Calculated properties

crystal, space group, case, method, remark, result, expt.
UGeS, I4/mmm, -, PBEsol, -, min. optical phonon freq. at Γ (imag. as negative) 80.82 1/cm, -
PtZr₂HfS₈, "P2/m, no. 10", fixed HfZr₂PtSe₈ cell, SCAN+rVV10, -, computed E_gap 1.43 eV, -
Sc₂Sr₃O₆, "I4/mmm, no. 139", -, PBEsol, -, cell volume per atom 14.7 Å3/atom, -
SnPbSeTe, "P4mm, no. 99", +3% [001] uniaxial strain, PBEsol, -, length of lattice vector a 4.378 angstrom; unit-cell parameter c 12.84 angstrom; volumetric mass density 7.186 g/cc; mean nearest-neighbour (NN) spacing 2.957 angstrom; d_min(Se–first shell) 2.798 angstrom; first-shell Se bond distance (max.) 3.432 angstrom, -
Si₃GeSn₂, "P3m1, no. 156", ε_biax = -1% in the (0001) plane, vdW-DF-cx, -, computed E_gap 0.00 eV, -
AlInSbAs, "Pmm2, no. 25", -, HSE06, -, computed minimum direct band gap 0.995 eV, -
MgCaO₂, "Pmmn, no. 59", -, MACE-MPA-0 (machine-learned potential), -, E_f -2.89 eV/atom, -
NbY₃O₇, "Cmcm, no. 63", ε_biax = +0.8% in the (001) plane, r²SCAN, doubtful, me* 1.64 m_e, -
Al5N2P2As, I-4m2, -, PET-OMat-S (machine-learned potential), -, bulk modulus B 104 GPa, -
Pt₃Co, "Pmmn, no. 59", -, PBEsol, -, cell volume per atom 14.1 Å3/atom, Pt3Co (Pm-3m): volume = 14.06 Å³/atom (diffraction)
Zn₂CoY₃, "P4/mmm, no. 123", pressure: 1 GPa, PBEsol, "doubtful: the average over energy may be far from the value at the Fermi level itself, and can even change the other way", average DOS within approximately ±0.2 eV of the Fermi level 0.778 states/eV per atom, -
Ni5In3, Cmmm, -0.8% biaxial strain in the (010) plane, PBEsol, -, average DOS within approximately ±0.2 eV of the Fermi level 0.578 states/eV per atom; strain-induced change in total energy 1.126 meV atom⁻¹; average in-plane stress (σxx + σyy)/2 (tensile > 0) -1.671 GPa, -